{"formula": "GaAl2SbAs2", "sg": "P1", "xc": "MACE-MPA-0 (machine-learned potential)", "bulk modulus [GPa]": 64}
{"formula": "Zn5Cd2MgS8", "sg": "P3m1", "case": "on the lattice of MgCd2Zn5Se8", "xc": "PBEsol", "theoretical band gap [eV]": 1.20}
{"formula": "AlZrC2", "sg": "P4/mmm", "xc": "HISS+SOC", "density of states within about 0.2 eV of the Fermi level [states/eV per atom]": 0.509, "mean Fermi velocity [10⁵ m/s]": 4.925}
{"formula": "Ga2Ca3O6", "sg": "I4/mmm", "case": "at 3 GPa", "xc": "PBEsol", "static dielectric constant": 45.1}
{"formula": "Zn4CdO5", "sg": "I-4m2", "xc": "MACE-MPA-0 (machine-learned potential)", "volume [Å³ per atom]": 13.2}
{"formula": "NbSi2", "sg": "Cmcm", "xc": "PBEsol", "volume [Å³ per atom]": 14.8, "expt.": "NbSi2 (P6222): volume 14.60 Å³/atom (diffraction)"}
{"formula": "Cd5SrSe6", "sg": "C2/m", "xc": "PBEsol", "bulk modulus [GPa]": 61}
{"formula": "ScOBr (scandium oxide bromide)", "sg": "Imma", "xc": "HSE06+D3(BJ)", "remark": "without LO-TO splitting", "highest zone-center phonon frequency [cm⁻¹]": 602}